Simulation summary

Calculations on AgPd2AuIn2 (P3m1) (-0.8% biaxial strain in the (11-20) plane) with GGA-PBEsol yield an electronic density of states near the Fermi level (within about 0.2 eV) of 0.384 states/eV per atom, an E_strain of 1.404 meV atom⁻¹ and a direction-averaged in-plane stress σ_ip (positive for tension) of -1.616 GPa.

Calculations on In2O3 (Pbcn) (+6.75% shear strain between [010] and [100]) with GGA-PBE yield a theoretical minimum direct energy gap of 0.757 eV. As measured, unstrained In2O3 (cubic, Ia-3) has a band gap of 2.8 eV.

Calculations on cubic GeO3Si (Pm-3m) with revPBE yield a G_VRH of 120.3 GPa, an aggregate Young's modulus Y (VRH) of 299.9 GPa, an elastic constant C11 of 285.7 GPa, an elastic constant C12 of 151.9 GPa and an elastic constant C44 of 178.2 GPa.

With PBE+D3(BJ), we obtain for hexagonal AlAsBN (P-6m2) (uniaxially strained by +2% along [11-20], zero transverse strain) a theoretical energy band gap of 0.00 eV.

Calculations on cubic AlGa3N4 (P-43m) ((001) in-plane biaxial strain of +0.8%) with HSE06@PBE yield a theoretical minimum direct energy gap of 3.536 eV. Experimentally, AlGa3N4 (alloy, P63mc) has a band gap of 3.95 eV (film, 106 nm, 300 K, spectroscopic ellipsometry).

Calculations on SrCd4La (F-43m) with GGA-PBEsol yield a volume per atom of 25.6 Å^3/atom.

Calculations on GaAlN2 (P3m1) with PET-OMAD-S (machine-learned potential) yield a wavenumber of the lowest-lying optical phonon at the Brillouin zone centre (negative if imaginary) of 173.3 cm⁻¹.

With DFT-LDA, we obtain for rock-salt scandium monosulfide (Fm-3m) ((001) in-plane biaxial strain of +2%) an electronic density of states near the Fermi level (within about 0.2 eV) of 0.515 states/eV per atom, a mean Fermi speed of 7.312 10⁵ m/s, an E_strain of 12.12 meV atom⁻¹ and a direction-averaged in-plane stress σ_ip (positive for tension) of 5.557 GPa.

With PW91, we obtain for cubic lithium zinc nitride (F-43m) ((110) in-plane biaxial strain of +1.6%) a volume per atom of 10.2 Å^3/atom. As measured, unstrained LiZnN (F-43m) has a volume of 9.67 Å³/atom (diffraction).

With rev-vdW-DF2, we obtain for a free-standing 2D crystal of HfMoS4 a workfunction of 6.35 eV.

With PBE+D3(BJ), we obtain for hexagonal MoS4Ta (P-6m2) (remark: without LO-TO splitting) a highest phonon wavenumber at q = 0 (without LO–TO splitting) of 448 cm⁻¹.

With GFN1-xTB (tight binding), we obtain for h-BN (P63/mmc) (-1.2% uniaxial strain along [11-20]) a theoretical energy band gap of 3.38 eV. In the lab, unstrained BN (hexagonal, P63/mmc) shows a band gap of 6.4 eV (approximate).

With PET-OMat-S (machine-learned potential), we obtain for trigonal Mg2N2Pb (P-3m1) (remark: without LO-TO splitting) a highest phonon wavenumber at q = 0 (without LO–TO splitting) of 454 cm⁻¹.

Calculations on 3R-MoSSe (R3m) with PBE+D3(BJ) yield a lattice constant a of 3.217 Å, a lattice constant c of 18.48 Å, a volumetric mass density of 6.227 g/cm³ and an average distance from each atom to its closest neighbor of 2.444 Å.

With GGA-PBE, we obtain for monoclinic Ag5CuSn2 (Pm) (under biaxial strain of +3% in the (001) plane, other dimensions fixed) an E_strain of 11.54 meV atom⁻¹.

With PET-OMAD-S (machine-learned potential), we obtain for monoclinic lead metagermanate (Cm) (uniaxially strained by +2% along [100], zero transverse strain) an E_strain of 0.550 meV atom⁻¹ and a σ (uniaxial, tension positive) of 0.594 GPa.

Calculations on HfWTi3C5 (R3m) with GGA-PBE (remark: doubtful: it includes the strain energy of another functional's geometry) yield a formation enthalpy of -0.72 eV per atom.

Calculations on trigonal In3N6Sc2Y (P3m1) with PET-MAD-S 1.6 (machine-learned potential) yield a formation enthalpy of -1.04 eV per atom.

With GGA-PBEsol, we obtain for orthorhombic AgPd2Sn (Pmm2) a volumetric mass density of 11.16 g/cm³, an average distance from each atom to its closest neighbor of 2.799 Å, a lattice constant a of 4.607 Å, a b lattice parameter of 5.642 Å, a lattice constant c of 5.031 Å and a mean distance d_avg of the 12 nearest atoms from the Pd site of 2.850 Å.

Calculations on Re2S3Se (P3m1) with r²SCAN yield a net magnetization of 0.27 μB per atom.

With GGA-PBE, we obtain for orthorhombic MoSi6W2 (C222) (under biaxial strain of +1% in the (001) plane, other dimensions fixed) an E_strain of 3.952 meV atom⁻¹ and a direction-averaged in-plane stress σ_ip (positive for tension) of 4.636 GPa.

With GGA-PBEsol, we obtain for tetragonal HfO4Sn (I4_1/a) (pressurized to 4 GPa) a volume per atom of 11.0 Å^3/atom.

With GGA-PBE, we obtain for Be2NiZnAl2 (Pm) a mean distance d_avg of the 11 nearest atoms from the Ni site of 2.428 Å.

Calculations on orthorhombic MgO4Zn3 (Pmm2) (under biaxial strain of -3% in the (001) plane, other dimensions fixed) with GGA-PBEsol (remark: doubtful) yield a mean electronic dielectric constant ε_∞ of 4.335 and a directionally averaged long-wavelength refractive index of 2.082.

Calculations on zinc-blende indium phosphide with GW (G0W0@LDA) yield a theoretical minimum direct energy gap of 1.002 eV. As measured, it has a band gap of 1.3 eV (300 K).

With HSE06@PBE, we obtain for trigonal Cd3HgS2Se2 (P3m1) (lattice parameters set to HgZn3S2Se2 values) a theoretical energy band gap of 1.43 eV.

With SevenNet-l3i5+D3(BJ) (machine-learned potential), we obtain for HfZr2TiO8 (Pmm2) (at 5 GPa) a volume per atom of 10.7 Å^3/atom.

With PBE+D3(BJ), we obtain for Zr2TiSSe5 (Cm) (at 1 GPa) a volume per atom of 22.1 Å^3/atom.

With PET-OMat-S (machine-learned potential), we obtain for Sc2YN3 (C2/m) a G_VRH of 132.6 GPa and an aggregate Young's modulus Y (VRH) of 317.5 GPa.

Calculations on NbReS4 (P-6m2) with rev-vdW-DF2 yield a lattice constant a of 3.280 Å, a lattice constant c of 11.80 Å, a volumetric mass density of 6.154 g/cm³ and an average distance from each atom to its closest neighbor of 2.436 Å.

With HSE, we obtain for In2GaAl2P5 (R3m) (+2.4% uniaxial strain along [1-100]) a theoretical minimum direct energy gap of 1.821 eV.

With GGA-PBE, we obtain for orthorhombic Pb3Se2Te (Immm) (uniaxially strained by -2.4% along [010], zero transverse strain) an average distance from each atom to its closest neighbor of 3.101 Å, a minimum first-shell coordination distance d_min of Pb of 3.101 Å and a distance from Pb to its farthest first-shell neighbor of 3.261 Å.